Computed values

PET-OMat-S (machine-learned potential) run on WC-type MoN [P-6m2] finished: mean atomic volume = 10 Å3/atom [expt.: MoN (P63mc): volume = 10.01 Å³/atom (diffraction)]
PET-OMAD-S (machine-learned potential) run on ordered Si₀.₅Sn₀.₂₅Ge₀.₂₅ [P4/mmm, no. 123] finished: mean atomic volume = 20 Å3/atom
PBEsol run on LaYB₄C₄ [P4/m, no. 83] finished: mean atomic volume = 11 Å3/atom
PBE+D3(BJ) run on BiSbTe₃ [P2₁/m, no. 11] finished: mean atomic volume = 32 Å3/atom
r²SCAN run on Sn₂GeN₄ [P2₁/m, no. 11] finished: mean atomic volume = 15 Å3/atom
PBEsol run on Mg₄AsBr₅ [P6̄2m, no. 189] finished: mean atomic volume = 29 Å3/atom
PBE run on Mg₃ZnSi₄N₈ [P1, no. 1] finished: mean atomic volume = 11 Å3/atom
PBE run on Cd2SiGeO6 [R-3] finished: mean atomic volume = 10 Å3/atom
PET-OMAD-S+D3(BJ) (machine-learned potential) run on zinc-blende cadmium selenide finished: mean atomic volume = 27 Å3/atom [expt.: CdSe (P63mc): volume = 28.05 Å³/atom (diffraction)]
PBEsol run on K₄CdAs₂ [R3̄m, no. 166] finished: mean atomic volume = 37 Å3/atom [expt.: volume = 38.42 Å³/atom (diffraction)]
PET-OMat-S (machine-learned potential) run on HfZr2W3N6 [P-6] finished: mean atomic volume = 12 Å3/atom
SevenNet-l3i5 (machine-learned potential) run on HfTaSi₄ [F222, no. 22] finished: mean atomic volume = 15 Å3/atom
r²SCAN run on Ta₂Nb₂MoWP₆ [Amm2, no. 38] finished: mean atomic volume = 15 Å3/atom
PBEsol run on InGaAl₁₀N₆P₆ [P1, no. 1] finished: mean atomic volume = 15 Å3/atom
MACE-MPA-0 (machine-learned potential) run on CdHg₃Zn₄Se₈ [R3m, no. 160] finished: mean atomic volume = 27 Å3/atom
rev-vdW-DF2 run on molybdenum trioxide-II finished: mean atomic volume = 13 Å3/atom [expt.: MoO3 (Pnma): volume = 12.69 Å³/atom (diffraction)]
r2SCAN+D3(BJ) run on HfSnTe₃S [Pm, no. 6] finished: mean atomic volume = 31 Å3/atom
optB88-vdW run on alpha-titanium trichloride finished: mean atomic volume = 23 Å3/atom [expt.: volume = 24.04 Å³/atom (diffraction)]
LDA run on LaB4C2 [P4/mmm] finished: mean atomic volume = 9 Å3/atom
PET-OMat-S (machine-learned potential) run on TaNb₃P₂N₂ [Pm, no. 6] finished: mean atomic volume = 14 Å3/atom
Stillinger-Weber (force field) run on ordered Cd₀.₈Hg₀.₂Te [R3m, no. 160] finished: mean atomic volume = 34 Å3/atom
r²SCAN run on ThCd2 [P6/mmm] finished: mean atomic volume = 25 Å3/atom
LDA run on rhombohedral K₂Sn₂O₃ [R3̄m, no. 166] finished: mean atomic volume = 20 Å3/atom [expt.: volume = 21.28 Å³/atom (diffraction)]
PBE+U run on zirconium silicate [P2, no. 3] finished: mean atomic volume = 17 Å3/atom [expt.: ZrSiO4 (I41/amd): volume = 10.97 Å³/atom (diffraction)]
MEAM (force field) run on CoFe [R3̄m, no. 166] finished: mean atomic volume = 12 Å3/atom [expt.: CoFe (Pm-3m): volume = 11.66 Å³/atom (diffraction)]
PBEsol run on tetragonal BaNi2As2 [I4/mmm] finished: mean atomic volume = 19 Å3/atom
PET-OMat-S (machine-learned potential) run on hcp Tc [P63/mmc] finished: mean atomic volume = 14 Å3/atom [expt.: volume = 14.30 Å³/atom (diffraction)]
SevenNet-l3i5 (machine-learned potential) run on MgInAlO4 [R3m] finished: mean atomic volume = 12 Å3/atom
PBE run on Sc₂AlInO₆ [R3, no. 146] finished: mean atomic volume = 11 Å3/atom
PBEsol run on Si₄GeC₂Sn [Pm, no. 6] finished: mean atomic volume = 16 Å3/atom
PET-MAD-S 1.6 (machine-learned potential) run on dititanium nitride [R3̄m, no. 166] finished: mean atomic volume = 12 Å3/atom [expt.: Ti2N (I41/amd): volume = 12.58 Å³/atom (diffraction)]
r²SCAN run on TaTiRu3Co3 [P4mm] finished: mean atomic volume = 13 Å3/atom